Computed values

With HSE06 hybrid DFT, we obtain for InAlP2 [P-4m2] a calculated electronic band gap of 2.26 eV. In experiments on In0.5Al0.5P (zincblende random alloy, F-43m), the smallest direct gap is 2.6 eV (film, low-temperature optical absorption).

With r2SCAN meta-GGA, we obtain for BaIn2Po4 [I422] a mass density of 6.95 g/cm^3, an energy above the lowest-energy combination of other phases of 11 meV per atom and an E_coh of 2.99 eV atom⁻¹.

Calculations on α-CdSO4 [Pmn21] with HSE06 hybrid DFT yield a net magnetization of 0.00 μB/atom.

With r2SCAN meta-GGA, we obtain for MoOs3 [P63/mmc] a mass density of 19.26 g/cm^3, an energy above the lowest-energy combination of other phases of -19 meV per atom, an E_coh of 7.55 eV atom⁻¹ and an electronic DOS g(E_F) of 0.77 per eV per atom.

With HSE06 hybrid DFT, we obtain for LaSbOSe2 [P21/m] a calculated electronic band gap of 0.28 eV. When LaSbOSe2 (P4/nmm) is measured, the band gap is 1.0 eV (powder, diffuse reflectance).

With r2SCAN+rVV10, we obtain for CoMnPN3 [Cc] an enthalpy of formation of -0.52 eV atom⁻¹.

With r2SCAN+rVV10, we obtain for Ra2SrCl6 [Immm] an enthalpy of formation of -2.93 eV atom⁻¹.

Calculations on MgAlCrO4 [Imma] with r2SCAN meta-GGA yield a mass density of 4.01 g/cm^3, an energy above the lowest-energy combination of other phases of 3 meV per atom and an E_coh of 5.82 eV atom⁻¹.

With r2SCAN meta-GGA, we obtain for NiCoO2 [R-3m] an average volume per atom of 9.2 Å³ per atom.

Calculations on LiMnWCl6 [P312] with r2SCAN+U (remark: the magnetic order is undecided) yield a net magnetization of 0.22 μB/atom.

With r2SCAN+D4, we obtain for PHF2 [Pnma] an enthalpy of formation of -1.52 eV atom⁻¹.

With the learned potential PET-MAD, at its own relaxed structure and not DFT's, we obtain for LiYC4 [I41/amd] a relaxed volume (MLIP only) of 12.67 Å³ per atom, a ML-potential formation energy at its own relaxed geometry of 0.236 eV atom⁻¹ and an energy above hull (E_hull) from relaxation with only a machine learning interatomic potential of 480 meV per atom.